ZnGa7Te8 (R3m) by r2SCAN → density 5.30 g/cc, cohesion energy 2.88 eV/atom, DOS at E_F 0.195 per eV per atom
GaSb, doped with 10^18.82 cm⁻³ Zn, grown at 400 °C with anion share 1 by VASP (PBEsol with hybrid band edges) → log₁₀ of the hole density in cm⁻³ 18.82, decimal logarithm of the solubility in atoms per cubic centimetre 20.21, supersaturation expressed as a chemical potential difference -0.490 eV
NpCoSb2 (P4/nmm) by r2SCAN → net magnetic moment μ 0.00 Bohr magnetons per atom
NaBaAl4O6N (P31c) by r2SCAN → volume per atom 12.4 Å3/atom
PrAlGe (I4_1md) by r2SCAN → ΔE_f -0.79 eV/atom
SnS grown at 470 °C with anion share 0.9, incorporating 50% SnSe and 10^17.5 potassium atoms per cm³ by VASP (PBEsol with hybrid band edges) → log₁₀ of the hole density in cm⁻³ 18.89, acceptor depth 0.00237 eV, decimal logarithm of the compensation charge density in cm⁻³ 12.52, supersaturation expressed as a chemical potential difference -0.380 eV
CoCuGa3 (P3m1) by r2SCAN → ΔE_f -0.19 eV/atom
CuInSnS4 (Imma) by HSE06 → calculated bandgap energy 1.33 eV [measured: CuInSnS4 (alloy, Fd-3m): band gap 1.58 eV (80 K, photoluminescence)]
Sc2NCl2 (R-3m) by rev-vdW-DF2 → volume per atom 17.0 Å3/atom
TlCuBeSe2 (Cccm) by r²SCAN+rVV10 → net magnetic moment μ 0.00 Bohr magnetons per atom
KAlTe2 (I4/mcm) by r²SCAN+rVV10 → ΔE_f -0.95 eV/atom
TaPd2 (Immm) by r2SCAN → net magnetic moment μ 0.00 Bohr magnetons per atom
GaP (dopant: Zn, dopant density: 1×10¹⁵/cm³, applied strain: +0.5%) by VASP (r²SCAN) (remark: the next with an even envelope) → energy separation to the next level 29.0 meV
Zn-doped Ge (10^19.45 cm⁻³) grown at 425 °C by our DFT code (r²SCAN) (remark: an upper limit) → decimal logarithm of the compensation charge density in cm⁻³ 12
0.5-micrometre layer of Al3GaAs3P containing 1 × 10¹⁵ dopant atoms per cubic centimetre by PBEsol → ΔE_f relative to the binaries 11.5 meV atom⁻¹
Cd3(OH)6·2H2O (P-1) by r²SCAN+D4 → volume per atom 9.4 Å3/atom
Chevrel-phase YMo6S8 (11-20) surface (R-3) by r2SCAN → E_surf 0.57 J/m^2
4H-SiC (P63mc) by PBEsol's harmonic phonons, and in part a learned potential's expansion of a structure that it relaxed and DFT didn't → ΔE_g(ZPR) -189 meV, change in the energy gap at room temperature from its clamped-nuclei value -221 meV, bandgap temperature coefficient dE_g/dT at room temperature -0.223 meV/K
Ni2AlSi3 (Pn-3m) by r2SCAN → density 4.78 g/cc, cohesion energy 4.95 eV/atom, DOS at E_F 0.19 per eV per atom
PbSi2O6 (P-31m) by HSE06 → calculated smallest direct band-gap energy E_g,dir 2.94 eV
CoAl3O6 (R-3) by r2SCAN → modulus of elasticity in shear 162 GPa, Young's modulus E 401 GPa
BaPaOs2 (Fm-3m) by r2SCAN → net magnetic moment μ 0.00 Bohr magnetons per atom
Tl3VSe4 (I-43m) by HSE06 → calculated bandgap energy 2.30 eV
full-Heusler Ni2TiSn by r2SCAN → ΔE_f -0.43 eV/atom [measured: formation enthalpy -187 kJ/mol (298 K, direct reaction calorimetry)]